Computed values

LaLu₂AlO₆(010) surface [Pmn2₁, #31], 11.1 Å film
functional: DFT-HSE06
calculated lowest direct bandgap: 4.204 eV

SnS [P4/nmm, #129]
functional: DFT-r2SCAN
remark: doubtful: it relaxed to a cell whose proportions differ from the given one's by over 8%
calculated lowest direct bandgap: 0.828 eV
experiment: SnS (orthorhombic puckered-layer (Pmcn), Pnma): smallest direct gap = 1.28 eV (300 K, polarized reflection/transmission)

GaAl₂N₂P(112̄0) surface [P3m1, #156], 5.0 Å film
functional: HISS
calculated lowest direct bandgap: 2.162 eV

In₃GaSe₄ [Cm, #8], sheet, 2 layers
functional: TASK
calculated lowest direct bandgap: 2.117 eV

WMoS₂Te₂ [P2/m, #10], sheet, 3 layers
functional: HISS
calculated lowest direct bandgap: 1.831 eV

GaS2 [P-1], sheet, 1 layer
functional: MGGAC
calculated lowest direct bandgap: 2.070 eV

Cd₄AsSe₂I(100) surface [I4̄2m, #121], 15.6 Å film
functional: HISS
calculated lowest direct bandgap: 1.941 eV

Pb2SeTe [Pmmn], (100) surface, 13.3 Å film
functional: HSE12
calculated lowest direct bandgap: 1.280 eV
experiment: bulk PbSe0.5Te0.5 (alloy, Fm-3m): band gap = 0.3 eV (300 K, optical gap)

BaPtTeO6 [P312], (11-20) surface, 7.9 Å film
functional: r2SCAN+rVV10
remark: doubtful: the cells may differ in a second way, such as a distortion that only some of them made, so their differences needn't come from the stated change
calculated lowest direct bandgap: 0.845 eV

BaAg₂GeS₄(100) surface [I222, #23], 10.0 Å film
functional: DFT-HSE06
remark: doubtful: a label or description may not fit the structure that was computed
calculated lowest direct bandgap: 2.168 eV

Li₄BaBi₂(101̄1) surface [R3̄m, #166], 12.4 Å film
functional: DFT-HSE06
calculated lowest direct bandgap: 1.336 eV

Sb₄S₂SeTe₃ [Cm, #8]
functional: DFT (LDA)
calculated lowest direct bandgap: 0.550 eV

Tl₄InBr₅(110) surface [I4/m, #87], 7.3 Å film
functional: HISS+SOC
calculated lowest direct bandgap: 2.929 eV

Cd₅S₄Se(100) surface [I4̄, #82], 13.9 Å film
functional: HISS+SOC
calculated lowest direct bandgap: 2.197 eV

ThS₂(110) surface [Fm3̄m, #225], 11.7 Å film
functional: DFT-HSE06
calculated lowest direct bandgap: 2.612 eV

LiPoO₂Br(010) surface [P2₁/m, #11], 8.2 Å film
functional: DFT-HSE06
calculated lowest direct bandgap: 3.866 eV

Bi₅SbSe₂Te₇ [Cm, #8], sheet, 1 layer
functional: DFT (LDA)
calculated lowest direct bandgap: 1.022 eV

Ga₃B₂P₃Sb₂(112̄0) surface [R3m, #160], 5.6 Å film
functional: DFT-HSE06
calculated lowest direct bandgap: 0.827 eV

WSSe [Pm], sheet, 4 layers
functional: rVV10
calculated lowest direct bandgap: 1.322 eV
experiment: WSSe (alloy, P63/mmc): optical gap = 1.77 eV (1 layer, micro-photoluminescence peak)

PbSn₂Te₃(010) surface [Immm, #71], 9.5 Å film
functional: DFT-HSE06
calculated lowest direct bandgap: 0.810 eV

Mg₈SiSn₃ [Pm3̄m, #221]
functional: GW (G0W0@r2SCAN)
calculated lowest direct bandgap: 0.363 eV

PdSnS [Pca2₁, #29]
functional: DFT (LDA)
remark: doubtful: the gap is so narrow that the bands may be crossed or inverted
calculated lowest direct bandgap: 0.189 eV

InSb₃Se₆(010) surface [P2₁/m, #11], 4.1 Å film
functional: DFT-PBEsol
calculated lowest direct bandgap: 1.377 eV

Sr₂SeBr₂ [R3̄m, #166], sheet, 2 layers
functional: PBEsol+D3(BJ)+SOC
calculated lowest direct bandgap: 3.500 eV